Computed values

HgIn4Te2Se in P2/m
functional: HSE06
calculated band gap: 0.0 eV

NaTlBi4 in Cmcm, (061) surface plane
functional: r2SCAN+rVV10
surface energy: 0.3 J/m²

tetragonal SrWO4
functional: a hybrid's calculation of manganese's light (HSE06 ΔSCF on r2SCAN+U's structure, scaled to measurement)
energy of Mn²⁺'s emission: 2.29 eV

SrLaAgS3 in Pnma
functional: r2SCAN
bulk modulus: 62 GPa

LuTi2Ga4 in I4/mmm
functional: r2SCAN
density: 7.56 g/cm³
energy above competing phases: -10 meV/atom
cohesive energy: 4.16 eV/atom
states at Fermi level: 0.49 per eV per atom

Ba3Ti3O8 in Cmcm, (001) surface plane, slab: large
functional: r2SCAN
adsorption energy of H by r2SCAN: -0.64 eV
adsorption energy of N by r2SCAN: -0.85 eV
adsorption energy of H less that of N by r2SCAN: 0.21 eV

TbSnGe in Cmcm, (010) surface plane
functional: r2SCAN
adsorption energy of whole H2 in r2SCAN: -0.16 eV

Mg2SnGe(SO4)6 in R3
functional: r2SCANh
magnetic moment: 0.0 μB per atom

Y4TlInSe2 in P-6m2, (10-10) surface plane
functional: RPBE
adsorption energy of N by RPBE: -1.01 eV

Na3Os4O12 in Im-3, (100) surface
functional: r2SCAN+rVV10
work function: 4.0 eV

La2ZrO5 in C2/c, non-spin-polarized
functional: r2SCAN
volume: 15 Å³ per atom

ErPdPb in P-62m
functional: r2SCAN
shear modulus: 41 GPa
Young's modulus: 108 GPa

wurtz-stannite Cu2CdSiS4, (010) surface plane
functional: HSE06, as a correction to r2SCAN+rVV10
ionisation energy by HSE06: 5.89 eV
electron affinity by HSE06 at the most stable face: 3.51 eV

CuHgInTe3 in C222_1
functional: HSE06
calculated least direct gap: 0.60 eV

ScFeCo2 in R-3m
functional: r2SCAN
shear modulus: 56 GPa
Young's modulus: 149 GPa

CaSnGeO5 in P-1
functional: r2SCAN
shear modulus: 56 GPa
Young's modulus: 145 GPa

chalcopyrite AgAlSe2 in I-42d, wavelength: 589
functional: HSE06
refractive index at 589 nm on HSE06's bands: 2.53
birefringence at 589 nm on HSE06's bands: 0.038

spinel CdIn2O4 in Fd-3m
functional: r2SCAN
volume: 14 Å³ per atom
expt.: volume 13.75 Å³/atom (diffraction)

NdFeO3 in Pnma
functional: HSE06
formation energy: -2.7 eV per atom
expt.: formation enthalpy -1360 kJ/mol (compiled experimental thermochemistry)

Ni2CrSe4 in Imma
functional: r2SCAN
largest atomic moment: 2.75 μB
magnetisation: 0.21 T
size of the spin polarisation at Fermi level: 56 %
lead of parallel spins over the best other order: 18 meV per magnetic atom

GaVO3 in P-1
functional: r2SCAN+U
density: 5.15 g/cm³
energy above competing phases: 5 meV/atom

AgAlCr4Se8 in F-43m
functional: r2SCAN
magnetic moment: 0.9 μB per atom

CaAu3Sn2 in Pnma
functional: r2SCAN
shear modulus: 21 GPa
Young's modulus: 58 GPa

RbCa2Ta3O10 in P4/mmm
functional: HSE06
calculated least direct gap: 4.10 eV
calculated band gap with spin-orbit coupling: 3.67 eV